Q: What does DFT (PBE) give for C₂N₃Nb₅ (R3̄m, No. 166)?
A: The density of states within about 0.2 eV of the Fermi energy is 0.447 states/eV per atom.

Task: estimate the DFT (PBEsol) result for NOTa (C2/m, No. 12) (-1.6% [100] uniaxial strain).
Answer: cell volume per atom 13.3 Å³/atom
Experimentally, unstrained NOTa (C2/m) has a volume of 13.51 Å³/atom (diffraction).

Q: What does PET-OMat-S (machine-learned potential) give for rock salt PbS ((001) biaxial strain, ε_∥ = +1.5%, ε_⊥ = 0)?
A: The lowest optical-branch frequency at the BZ center (negative for an imaginary mode) is -42.31 1/cm.

Q: What does PBEsol+D3(BJ) give for ordered AlSe₀.₇₅S₀.₂₅ (P3m1, No. 156) (under biaxial strain of +1.6% in the (0001) plane)?
A: The calculated E_g is 0.91 eV.

Task: estimate the DFT (r2SCAN) result for TaNbC (P3m1).
Answer: lattice parameter a 3.123 Å, lattice constant c 14.89 Å, theoretical density 11.32 g/cm^3, average distance from each atom to its closest neighbor 2.192 Å, minimum first-shell coordination distance d_min of Nb 2.201 Å and longest Nb–X distance (X = first-shell neighbor) 2.202 Å

Task: estimate the PW91 result for an isolated sheet of ordered MoSe₁.₇₅S₀.₂₅ (biaxial in-plane strain ε = +2%) (remark: doubtful).
Answer: VBM depth below vacuum 5.43 eV

Task: estimate the DFT (PBE) result for cubic O₃W.
Answer: cell volume per atom 13.8 Å³/atom
In the lab, O3W (P21/c) shows a volume of 13.22 Å³/atom (diffraction).

Q: What does PW91 give for Al₃GaIn₂N₆ (P3m1, No. 156)?
A: The m_h* (harmonic average over directions) is 0.798 m0.

Task: estimate the DFT (PBEsol) result for SnSi3C4 (P3m1) (-1.5% biaxial strain in the (0001) plane).
Answer: cell volume per atom 11.4 Å³/atom

Task: estimate the PET-OMat-S (machine-learned potential) result for PdP2 (C2/c) (+1.5% biaxial strain in the (001) plane).
Answer: lowest optical-branch frequency at the BZ center (negative for an imaginary mode) 128.4 1/cm

Task: estimate the SevenNet-0 (machine-learned potential) result for HfPbSiGeO8 (Imm2).
Answer: G_H 92.66 GPa, Hill-averaged Young's modulus 239.1 GPa, Hill-averaged Poisson ratio 0.290, isotropic aggregate V_P 6.389 km/s, transverse wave speed c_T in a polycrystalline solid 3.475 km/s and Debye temperature from elastic constants 517.7 K

Task: estimate the PET-OMat-S (machine-learned potential) result for CGeSi₂ (Pm, No. 6) (+2.4% [001] uniaxial strain).
Answer: elastic strain energy 4.398 meV atom⁻¹ and longitudinal stress in uniaxial tension (+) or compression (−) 3.802 GPa

Q: What does hybrid DFT (HSE06) give for EuCO3 (R3m) (at 12 GPa)?
A: The calculated E_g is 2.29 eV.

Q: What does rev-vdW-DF2 give for GeO₂Zn (Cmc2₁, No. 36) (P = 1.5 GPa)?
A: The cell volume per atom is 11.7 Å³/atom.

Task: estimate the revPBE result for NbN (Fm-3m).
Answer: density of states within about 0.2 eV of the Fermi energy 0.481 states/eV per atom

Q: What does DFT (PBE) give for RuNiAl4 (R-3m)?
A: The density of states within about 0.2 eV of the Fermi energy is 0.560 states/eV per atom.

Task: estimate the MACE-MPA-0 (machine-learned potential) result for CdZn6Se2Te5 (R3m).
Answer: G_H 19.20 GPa, Hill-averaged Young's modulus 50.43 GPa, elastic stiffness constant C11 75.67 GPa, elastic stiffness constant C12 32.50 GPa, elastic stiffness constant C13 26.06 GPa and elastic stiffness constant C33 84.42 GPa

Task: estimate the HSEsol result for Ti2Nb3CrN6 (P3m1).
Answer: largest local magnetic moment (spin contribution) 2.648 μB

Q: What does DFT (LDA) give for ordered InP₀.₅As₀.₂₅Sb₀.₂₅ (Cm, No. 8)?
A: The cell volume per atom is 27.6 Å³/atom.

Task: estimate the HSE06@PBE result for BaHfO₆SnZr (R3m, No. 160).
Answer: calculated minimum direct energy gap 4.687 eV

Q: What does DFT (PBEsol) give for AlAsGa₂N₄ (Pm, No. 6)?
A: The average distance from the As site to its 4 nearest neighbors is 2.153 Å.

Q: What does GFN1-xTB (tight binding) give for Bi₃BrSe₄ (C2/m, No. 12) (+0.8% [010] uniaxial strain)?
A: The elastic strain energy is 0.314 meV atom⁻¹ and the longitudinal stress in uniaxial tension (+) or compression (−) is 0.493 GPa.

Q: What does DFT (PBEsol) give for PdNiSi2 (P21/m) (+1.5% biaxial strain in the (001) plane)?
A: The lattice parameter a is 5.440 Å, the lattice constant b is 3.446 Å, the lattice constant c is 5.749 Å, the theoretical density is 6.818 g/cm^3, the average distance from each atom to its closest neighbor is 2.335 Å and the minimum first-shell coordination distance d_min of Pd is 2.433 Å.

Q: What does DFT (PBEsol) give for TiPt4Al (F-43m)?
A: The cell volume per atom is 16.3 Å³/atom.